Q: What does PBEsol+U give for SrTa2Sb2O11 (Cm, No. 8)?
A: The calculated band gap is 2.1 eV.

Experiment gives GdF3 (Pnma) a band gap of 11.0 eV (film).
Q: What does PBEsol give for gadolinium trifluoride (P6_3/m, No. 176)?
A: The calculated band gap is 4.6 eV.

Task: estimate the HSE06 result for Ba2La2O5 (P2_1/c, No. 14) (-0.75% (001) biaxial strain).
Answer: calculated band gap 5.4 eV

When PtTe2 (layered 1T, P-3m1) is measured, the band gap is 0.5 eV (monolayer, scanning tunneling spectroscopy).
Q: What does HSE06 give for platinum ditelluride (P2_1/c, No. 14)?
A: The calculated band gap is 0.0 eV.

Task: estimate the HISS result for In5SiS4 (I4/m, No. 87) (using the Sc5SiS4 cell parameters).
Answer: calculated band gap 0.0 eV

Task: estimate the r2SCAN result for Ni4AgAl3 (P4/mmm, No. 123).
Answer: calculated band gap 0.0 eV

Q: What does HSE06 give for TaSn2S3Te2Se (Cm)?
A: The calculated band gap is 0.0 eV.

Task: estimate the HSE06 result for HfIr5Al4 (P4/mmm) (+2.25% uniaxial strain along [001], other dimensions held).
Answer: calculated band gap 0.0 eV